First-principles data

When WZ InP ([1-100] axis strained by +1.6%, remaining dimensions unchanged) is calculated with SevenNet-l3i5 (machine-learned potential) (remark: without LO-TO splitting), the highest optical phonon frequency at Γ is 326 1/cm. Experiment gives unstrained InP (zinc blende, F-43m) a highest zone-centre phonon of 305 cm⁻¹ (single crystal, 300 K, Raman scattering). When Cr4MgSe8 (space group R3m, rhombohedral) (constrained to the MgCr4S8 lattice) is calculated with LDA, the electronic density of states near the Fermi level (within about 0.4 eV) is 0.443 states/eV per atom, the near-E_F spin polarization is 57.28 % and the largest on-site spin moment is 2.432 Bohr magnetons.